Compound  Symmetry  Case  Method  Remark  Result  experimental value
CuRuNb2  P4/mmm  -  PET-OMat-S (machine-learned potential)  -  volume 16 Å³ per atom  -
CuGaSi2O6  R3, rhombohedral  -  r2SCAN  -  calculated band gap 0.7 eV  -
Zn4SSe2Te  Pmm2, orthorhombic  at a pressure of 2 GPa  r2SCAN  -  lattice constant a 4.006 Å; lattice constant b 8.022 Å; lattice constant c 5.613 Å; density 5.332 g/cm³; mean distance to the nearest neighbour 2.398 Å  -
NaLi2Rh3S6  R-3, rhombohedral  under uniaxial strain of +1.6% in the [0001] direction, other dimensions fixed  DSH  -  calculated smallest direct gap 2.575 eV  -
Bi2InGaC2O2  P3m1, trigonal  cell parameters taken from Y2InGaC2O2  PBEsol  -  hole mass (harmonic mean over directions) 0.623 m_e; shear modulus (Hill average) 37.05 GPa; Young's modulus (Hill average) 104.3 GPa; elastic constant C11 251.9 GPa; elastic constant C12 143.4 GPa  -
TaCo3  R-3m, rhombohedral  -  r2SCAN  -  lattice constant a 5.110 Å; lattice constant c 18.59 Å; density 12.72 g/cm³; mean distance to the nearest neighbour 2.467 Å  a = 5.186, c = 18.87 Å (diffraction); TaCo3 (α, Cu3Au type, Pm-3m): density = 12.25 g/cm³ (X-ray density, metastable phase, X-ray diffraction)
Ca3FeRuO8  R3m  -  AM05+U  -  net moment 0.5 μB per atom  -
ZrGeO4  Pmmm  -  SevenNet-0 (machine-learned potential)  -  bulk modulus 192 GPa  ZrGeO4 (I41/a): bulk modulus = 238 GPa (high-pressure angle-dispersive powder X-ray diffraction)
BaCoO2  P4/nmm  -  PBEsol  not the ground state  density of states within about 0.2 eV of the Fermi level 0.806 states/eV per atom; spin polarisation near the Fermi level -59.89 %; largest spin moment on one atom 2.221 μB  -
NaCaHfNbO6  F-43m, cubic  -  SevenNet-l3i5+D3(BJ) (machine-learned potential)  -  energy of formation -2.9 eV per atom  -
C10H8Br2Cl2N2Pt  P-1  -  rVV10  -  volume 13 Å³ per atom  volume = 13.07 Å³/atom (150 K, diffraction)
CoPd5  R32, rhombohedral  -  MEAM (force field)  -  shear modulus (Hill average) 75.60 GPa; Young's modulus (Hill average) 204.8 GPa; elastic constant C11 352.0 GPa; elastic constant C12 197.2 GPa; elastic constant C13 160.8 GPa; elastic constant C33 376.0 GPa  -
cubic Laves phase NpNi2  -  -  rVV10  -  density of states within about 0.2 eV of the Fermi level 2.112 states/eV per atom; spin polarisation near the Fermi level 78.01 %; largest spin moment on one atom 3.358 μB  -
C6H8Cl2N2Pt  P2/c, monoclinic  -  PBEsol  doubtful  hole mass (harmonic mean over directions) 0.632 m_e  -
Pt5Al3  Cmmm  -  MACE-MPA-0 (machine-learned potential)  -  bulk modulus 214 GPa  -
Au3AlSbBi  P21/m  -  TM  doubtful: it includes the strain energy of another functional's geometry  energy of formation -0.1 eV per atom  -